Computed values

compound & space group & system & method & remark & result & observed \\
\hline
C1 Hf2 Mo1 N2 & P-3m1 & - & DFT-LDA & - & density of states N(E) averaged over approximately E$_F$ ± 0.2 eV 0.381 states/eV per atom & - \\
PdPBr & P2$_1$2$_1$2$_1$ & biaxially strained by -1.5% in the (100) plane & DFT (PBE) & - & longest Pd–neighbour distance in the first coordination sphere 2.633 Å; out-of-plane strain ε$_⊥$ for the (100) orientation 0.940 % & - \\
RuPd$_4$AlI$_2$ & - & 2D sheet, +3% equibiaxial in-plane strain & rSCAN & - & density of states N(E) averaged over approximately E$_F$ ± 0.2 eV 0.855 states/eV per atom & - \\
Li$_2$InPb & Fm$\bar{3}$m & +3% biaxial (001) strain at constant perpendicular cell length & DFT (PBEsol) & doubtful: the k-mesh, or the interpolation on it, may be too coarse & density of states N(E) averaged over approximately E$_F$ ± 0.2 eV 0.381 states/eV per atom; ⟨v$_F$⟩ 10.67 10⁵ m/s & - \\
Na$_2$O & Pn$\bar{3}$m & - & DFT (PBEsol) & - & mean atomic volume 21.0 Å^3/atom & Na2O (Fm-3m): volume 14.25 Å³/atom (diffraction) \\
MgCdTe2 & P4/mmm & -1.5% uniaxial strain along [001], other dimensions held & r2SCAN meta-GGA & - & density of states N(E) averaged over approximately E$_F$ ± 0.2 eV 0.161 states/eV per atom; ⟨v$_F$⟩ 4.138 10⁵ m/s; E$_{strain}$ 1.969 meV per atom; uniaxial stress (tension positive) -1.518 GPa & - \\
alpha-GeTe & R3m & biaxially strained by +1.5% in the (0001) plane & HSE06@PBE & - & calculated energy gap 0.72 eV & unstrained GeTe (distorted rock salt, R3m): band gap 0.6 eV \\
Hg$_5$S$_3$Se$_2$ & R3m & - & Stillinger-Weber (force field) & - & mean atomic volume 26.3 Å^3/atom & - \\
Ti$_2$SiGe & P2/m & +3% biaxial (001) strain at constant perpendicular cell length & DFT (PBEsol) & - & mean NN distance 2.658 Å; minimum distance from Si to its nearest neighbors 2.636 Å; longest Si–neighbour distance in the first coordination sphere 2.942 Å & - \\
Ge$_2$Sb$_2$Se$_5$ & Cm & - & PET-OMat-S (machine-learned potential) & - & mean atomic volume 27.2 Å^3/atom & - \\
AgCuO & Cmme & at 2.5 GPa & DFT (PBEsol) & - & cell length a 5.973 Å; density ρ 7.596 g/cm³; mean NN distance 1.913 Å; minimum distance from O to its nearest neighbors 1.811 Å; longest O–neighbour distance in the first coordination sphere 1.811 Å; relative change in volume ΔV/V$_0$ -6.714 % & - \\
PbSiGe$_2$ & P$\bar{4}$m2 & same cell size and shape as SnSiGe$_2$ & DFT (PBE) & - & polycrystalline shear modulus in the Voigt-Reuss-Hill approximation 30.60 GPa; isotropic Young's modulus in the Voigt–Reuss–Hill (VRH) scheme 78.96 GPa; second-order elastic constant C$_{11}$ 107.1 GPa; second-order elastic constant C$_{12}$ 35.87 GPa; second-order elastic constant C$_{13}$ 47.06 GPa; second-order elastic constant C$_{33}$ 90.44 GPa & - \\